Formula, Symmetry, Case, Method, Remark, Result, measured
intermetallic La2AuCu, Fm-3m, -, HSE06, -, bulk modulus K 60 GPa, -
intermetallic HfZrMoRh, P4mm, -, WC, -, "near-Fermi-level density of states (DOS, window half-width ≈ 0.2 eV) 0.826 states/eV per atom; avg. Fermi velocity vF 3.380 10⁵ m/s", -
rubidium gold chloride Rb3AuCl2, Immm, -, PET-OMAD-S (machine-learned potential), without LO-TO splitting, highest Γ-point phonon frequency 119 1/cm, -
RbNaZn2P2, P-3m1, -, PBEsol, -, bulk modulus K 42 GPa, -
YMn2Al2C, P4/mmm, -, r2SCAN, -, net spin moment 0.45 μB/atom, -
intermetallic TiAl, Pnma, -, r2SCAN-L, -, volume 15.9 Å^3/atom, -
TiPtSSe3, Pm, (100)-plane biaxial strain: +1.5%, rVV10, -, "near-Fermi-level density of states (DOS, window half-width ≈ 0.2 eV) 0.138 states/eV per atom; strain energy 3.945 meV per atom; average in-plane stress (tensile positive) 1.892 GPa", -
V4N2AsSb, P-6m2, -, HSE06, -, theoretical Eg 0.00 eV, -
Hg2GePbBi4, I-4, -, HSE06, -, theoretical Eg 0.00 eV, -
intermetallic MoPt2, Immm, (100)-plane biaxial strain: -1.6%, PET-OMat-S (machine-learned potential), without LO-TO splitting, highest Γ-point phonon frequency 189 1/cm, -
AuNO2F6, P2/m, -, HSE06+D3(BJ), -, volume 13.8 Å^3/atom, -
cesium strontium fluoride Cs2SrF4, I4/mmm, (001)-plane biaxial strain: +1%, r2SCAN, -, volume 24.3 Å^3/atom, -
NbSi3C4, R3m, -, PET-OMAD-S (machine-learned potential), -, volume 11.2 Å^3/atom, -
tantalum hydride TaH, Cccm, -, r2SCAN, without LO-TO splitting, highest Γ-point phonon frequency 1503 1/cm, -
intermetallic NiAuIn2, P-3m1, -, PET-OMat-S (machine-learned potential), without LO-TO splitting, highest Γ-point phonon frequency 197 1/cm, -
calcium aluminum zirconium oxide CaAl2ZrO6, R3, -, HSE06, -, theoretical Eg 6.05 eV, -
cesium rubidium gold fluoride CsRb2AuF4, Imm2, -, r2SCAN+D3(BJ), -, E_f -2.25 eV/atom, -
hafnium chromium nitride Hf2CrN, P-3m1, -, HSE06, -, theoretical Eg 0.00 eV, -
zinc-blende GaN, -, (110)-plane biaxial strain: +2%, Stillinger-Weber (force field), -, volume 11.8 Å^3/atom, unstrained GaN (P63mc): volume 11.52 Å³/atom (diffraction)
intermetallic CrMoIr8, P4/m, -, PBEsol, without LO-TO splitting, highest Γ-point phonon frequency 235 1/cm, -
intermetallic AuZn, I41/amd, -, HSE06, -, theoretical Eg 0.00 eV, "AuZn (CsCl type, Pm-3m): band gap 0 eV (a metal, no gap)"
D022 WNi3, -, -, optPBE-vdW, -, E_f -0.08 eV/atom, -
CsMgInBr2Cl4, C2, -, r2SCAN, without LO-TO splitting, highest Γ-point phonon frequency 301 1/cm, -
Hf3Pt3Ge2C, I-4m2, -, mBEEF, -, volume 17.8 Å^3/atom, -